r2SCAN run on orthorhombic Ge5La3 [Cmcm] finished: heat of formation = -0.81 eV atom⁻¹
r2SCAN run on hexagonal WO3 (tungsten trioxide) [P6cc] finished: heat of formation = -2.31 eV atom⁻¹; vs experimental value: WO3 (P21/c): formation enthalpy -842.9 kJ/mol, or -2.184 eV/atom
r²SCANh run on cubic Ag24BiO32P7 [I23] finished: heat of formation = -1.14 eV atom⁻¹
r²SCAN+rVV10 run on Ga2AlN3 [I-4m2] finished: heat of formation = -1.02 eV atom⁻¹
r2SCAN run on monoclinic Co10Ge3Si7 [P21] finished: heat of formation = -0.33 eV atom⁻¹
r²SCAN+rVV10 run on monoclinic NaSbSe2 [C2/c] finished: heat of formation = -0.76 eV atom⁻¹
r²SCAN+rVV10 run on tetragonal In3KSe4Te2Tl2 [I4/mcm] finished: heat of formation = -0.74 eV atom⁻¹
r²SCAN+rVV10 run on tetragonal ClLa2O2Sn [P4/nmm] finished: heat of formation = -2.99 eV atom⁻¹
r²SCAN+U run on tetragonal Mn2O6W [P42/mnm] finished: heat of formation = -2.09 eV atom⁻¹
r²SCAN+rVV10 run on rhombohedral Cl3Cu2I2Li2NaSi4Sr8 [R-3m] finished: heat of formation = -1.16 eV atom⁻¹
r2SCAN run on hexagonal O4RbSc15 [P-6m2] finished: heat of formation = -1.22 eV atom⁻¹
r²SCAN+rVV10 run on monoclinic SSe4Sn3 [C2/m], ISPIN = 1 finished: heat of formation = -0.40 eV atom⁻¹